Formula	Space group	Case	Method	Remark	Result	measured
tetragonal Ti2AgCu	P4mm, no. 99	-	PET-OMat-S (machine-learned potential)	-	Hill-averaged shear modulus GH 49.30 GPa; Young's modulus (Voigt–Reuss–Hill average) 129.7 GPa; elastic stiffness coefficient c11 151.8 GPa; elastic stiffness coefficient c12 105.0 GPa; elastic stiffness coefficient c13 98.97 GPa; elastic stiffness coefficient c33 143.8 GPa	-
alpha-PbO2-type SnO2	Pbcn, no. 60	-	PBEsol	-	Hill-averaged shear modulus GH 80.89 GPa; Young's modulus (Voigt–Reuss–Hill average) 211.4 GPa; total energy with respect to the rutile-type structure 14.18 meV per atom; Poisson's ratio (Voigt–Reuss–Hill average) 0.307; polycrystalline longitudinal sound velocity 6.455 km/s; polycrystalline transverse sound velocity 3.407 km/s	SnO2 (P42/mnm): shear modulus 101.7 GPa, Young's modulus 263 GPa (298 K), Poisson's ratio 0.29 (298 K), longitudinal speed of sound 7.05 km/s; SnO2 (rutile, P42/mnm): transverse speed of sound 3.84 km/s
tetragonal ordered Hf0.5Zr0.5O2	P-4m2, no. 115	-	PBE	-	Hill-averaged shear modulus GH 44.17 GPa; Young's modulus (Voigt–Reuss–Hill average) 122.0 GPa; elastic stiffness coefficient c11 346.8 GPa; elastic stiffness coefficient c12 219.6 GPa; elastic stiffness coefficient c13 53.80 GPa	-
SiGe	P3m1	-	GFN1-xTB (tight binding)	-	Hill-averaged shear modulus GH 37.35 GPa; Young's modulus (Voigt–Reuss–Hill average) 96.36 GPa; elastic stiffness coefficient c11 133.2 GPa; elastic stiffness coefficient c12 54.69 GPa; elastic stiffness coefficient c13 40.76 GPa	-
orthorhombic Na2SiO3	Cmc2_1, no. 36	-	SevenNet-l3i5 (machine-learned potential)	-	Hill-averaged shear modulus GH 33.88 GPa; Young's modulus (Voigt–Reuss–Hill average) 86.10 GPa	-
monoclinic PtNi3Ge4	Pm, no. 6	-	PET-OMat-S (machine-learned potential)	-	Hill-averaged shear modulus GH 47.17 GPa; Young's modulus (Voigt–Reuss–Hill average) 126.4 GPa	-
Mg2HgIn2Sn	Pm	-	MACE-MPA-0 (machine-learned potential)	-	Hill-averaged shear modulus GH 6.32 GPa; Young's modulus (Voigt–Reuss–Hill average) 17.97 GPa; Poisson's ratio (Voigt–Reuss–Hill average) 0.421; polycrystalline longitudinal sound velocity 2.623 km/s; polycrystalline transverse sound velocity 0.970 km/s; θD from elastic constants 112.7 K	-
tetragonal Ag2Cu2SeTe	P4mm, no. 99	-	PET-OMAD-S (machine-learned potential)	-	Hill-averaged shear modulus GH 6.81 GPa; Young's modulus (Voigt–Reuss–Hill average) 19.82 GPa; elastic stiffness coefficient c11 107.1 GPa; elastic stiffness coefficient c12 53.19 GPa; elastic stiffness coefficient c13 60.47 GPa; elastic stiffness coefficient c33 103.0 GPa	-
CsCl-type RuSi	Pm-3m, no. 221	-	MACE-MPA-0 (machine-learned potential)	-	Hill-averaged shear modulus GH 119.2 GPa; Young's modulus (Voigt–Reuss–Hill average) 316.7 GPa; elastic stiffness coefficient c11 548.8 GPa; elastic stiffness coefficient c12 188.2 GPa; elastic stiffness coefficient c44 89.78 GPa	-
orthorhombic K2TiO3	Immm, no. 71	-	MACE-MPA-0 (machine-learned potential)	-	Hill-averaged shear modulus GH 43.95 GPa; Young's modulus (Voigt–Reuss–Hill average) 110.0 GPa; Poisson's ratio (Voigt–Reuss–Hill average) 0.251; polycrystalline longitudinal sound velocity 6.194 km/s; polycrystalline transverse sound velocity 3.571 km/s; θD from elastic constants 490.1 K	-
trigonal CdHgBe2S4	P3m1, no. 156	-	MACE-MPA-0 (machine-learned potential)	-	Hill-averaged shear modulus GH 23.87 GPa; Young's modulus (Voigt–Reuss–Hill average) 63.45 GPa; elastic stiffness coefficient c11 80.79 GPa; elastic stiffness coefficient c12 42.69 GPa; elastic stiffness coefficient c13 43.57 GPa; elastic stiffness coefficient c33 160.4 GPa	-
wurtzite HgTe	-	-	SevenNet-l3i5 (machine-learned potential)	-	Hill-averaged shear modulus GH 11.42 GPa; Young's modulus (Voigt–Reuss–Hill average) 30.74 GPa; elastic stiffness coefficient c11 48.13 GPa; elastic stiffness coefficient c12 28.55 GPa; elastic stiffness coefficient c13 21.47 GPa; elastic stiffness coefficient c33 61.40 GPa	HgTe (F-43m): shear modulus 14.7 GPa, Young's modulus 39.4 GPa (290 K, Hill average from single-crystal stiffnesses)
trigonal Sc2InN3	P-3m1, no. 164	-	MACE-MPA-0 (machine-learned potential)	-	Hill-averaged shear modulus GH 107.8 GPa; Young's modulus (Voigt–Reuss–Hill average) 268.4 GPa; elastic stiffness coefficient c11 375.2 GPa; elastic stiffness coefficient c12 116.7 GPa; elastic stiffness coefficient c13 82.89 GPa; elastic stiffness coefficient c33 282.3 GPa	-
cubic RuSi2	Fm-3m, no. 225	-	PET-OMAD-S (machine-learned potential)	doubtful: the cell is unstable against strain in DFT	Hill-averaged shear modulus GH 22.85 GPa; Young's modulus (Voigt–Reuss–Hill average) 65.62 GPa; elastic stiffness coefficient c11 190.2 GPa; elastic stiffness coefficient c12 161.1 GPa; elastic stiffness coefficient c44 30.92 GPa	-
trigonal TiCo6Sn3Si3	P3m1, no. 156	-	PET-OMat-S (machine-learned potential)	-	Hill-averaged shear modulus GH 74.94 GPa; Young's modulus (Voigt–Reuss–Hill average) 194.3 GPa; elastic stiffness coefficient c11 244.8 GPa; elastic stiffness coefficient c12 95.30 GPa; elastic stiffness coefficient c13 101.6 GPa; elastic stiffness coefficient c33 372.9 GPa	-
tetragonal Ba2HgCoO4	P4/mmm, no. 123	-	PET-OMat-S (machine-learned potential)	-	Hill-averaged shear modulus GH 21.19 GPa; Young's modulus (Voigt–Reuss–Hill average) 56.48 GPa; elastic stiffness coefficient c11 102.2 GPa; elastic stiffness coefficient c12 38.37 GPa; elastic stiffness coefficient c13 35.93 GPa; elastic stiffness coefficient c33 84.29 GPa	-
cubic SrZrO3	Pm-3m, no. 221	at 12 GPa	PBE	-	Hill-averaged shear modulus GH 104.1 GPa; Young's modulus (Voigt–Reuss–Hill average) 266.6 GPa; elastic stiffness coefficient c11 414.0 GPa; elastic stiffness coefficient c12 97.35 GPa; elastic stiffness coefficient c44 78.10 GPa	SrZrO3 (perovskite, Pnma) at ambient pressure: Young's modulus 170 GPa
rhombohedral LiSbS3	R3c, no. 161	-	PET-OMAD-S+D3(BJ) (machine-learned potential)	-	Hill-averaged shear modulus GH 29.00 GPa; Young's modulus (Voigt–Reuss–Hill average) 73.69 GPa; elastic stiffness coefficient c11 82.68 GPa; elastic stiffness coefficient c12 25.23 GPa; elastic stiffness coefficient c13 42.92 GPa; elastic stiffness coefficient c33 105.4 GPa	-
rhombohedral Hf3Ge3N8	R3, no. 146	-	PET-MAD-S 1.6 (machine-learned potential)	-	Hill-averaged shear modulus GH 23.70 GPa; Young's modulus (Voigt–Reuss–Hill average) 67.69 GPa; elastic stiffness coefficient c11 194.0 GPa; elastic stiffness coefficient c12 115.0 GPa; elastic stiffness coefficient c13 134.1 GPa; elastic stiffness coefficient c33 295.9 GPa	-
orthorhombic CuCoPtNi	Pmmm, no. 47	-	PET-OMat-S (machine-learned potential)	-	Hill-averaged shear modulus GH 73.70 GPa; Young's modulus (Voigt–Reuss–Hill average) 193.5 GPa; Poisson's ratio (Voigt–Reuss–Hill average) 0.313; polycrystalline longitudinal sound velocity 4.636 km/s; polycrystalline transverse sound velocity 2.421 km/s; θD from elastic constants 348.2 K	-
rhombohedral AuGaTe2	R-3m, no. 166	-	PET-OMAD-S (machine-learned potential)	-	Hill-averaged shear modulus GH 28.58 GPa; Young's modulus (Voigt–Reuss–Hill average) 76.20 GPa; elastic stiffness coefficient c11 112.5 GPa; elastic stiffness coefficient c12 54.49 GPa; elastic stiffness coefficient c13 63.40 GPa; elastic stiffness coefficient c33 96.89 GPa	-
HfPtSe4	P2/m	-	PET-OMat-S+D3(BJ) (machine-learned potential)	-	Hill-averaged shear modulus GH 12.60 GPa; Young's modulus (Voigt–Reuss–Hill average) 32.49 GPa	-
tetragonal ordered Zn0.2Hg0.8S	I-4m2, no. 119	-	PBEsol	-	Hill-averaged shear modulus GH 18.16 GPa; Young's modulus (Voigt–Reuss–Hill average) 49.74 GPa; elastic stiffness coefficient c11 92.32 GPa; elastic stiffness coefficient c12 39.49 GPa; elastic stiffness coefficient c13 57.26 GPa; elastic stiffness coefficient c33 79.04 GPa	-
rhombohedral RbPt2S3	R-3m, no. 166	-	MACE-MPA-0 (machine-learned potential)	-	Hill-averaged shear modulus GH 12.88 GPa; Young's modulus (Voigt–Reuss–Hill average) 33.79 GPa; elastic stiffness coefficient c11 82.25 GPa; elastic stiffness coefficient c12 25.47 GPa; elastic stiffness coefficient c13 18.33 GPa; elastic stiffness coefficient c33 26.31 GPa	-